Formula	Symmetry	Case	Functional	Calculated minimum direct energy gap [eV]	experiment
Li2O	Fm-3m	(311) slab, thickness t = 9.7 Å	HISS	4.716	-
Zr2S3Se	C2/m	sheet, 1 layer	HSE03	1.503	-
Hf2ZrTiSe8	P2/m	-	HSE06+D3	0.878	-
Al5As3Sb2	Cm	(010) slab, thickness t = 4.2 Å	MS2	2.142	-
B1 KBr	-	-	DFT-PBEsol	4.328	band gap 7.4 eV
LaSeCl	Pnma	(100) slab, thickness t = 15.0 Å	DFT-HSE06	2.193	-
Ga2SSeTe	Cm	(010) surface, 5.8 Å film	r2SCAN+D3(BJ)-ATM+SOC	2.087	-
Mg2SeTe	P3m1	-	mTASK	4.616	-
Ca2SF2	P-3m1	(11-20) slab, thickness t = 9.7 Å	DFT-HSE06	3.941	-
SnGeS3	P21/c	-	DFT (LDA)	1.548	band gap 2.23 eV
double perovskite Sr2YSbO6	-	-	DFT-HSE06	5.916	-
In2AlPAs2	I-4m2	-	DFT-HSE06	1.438	-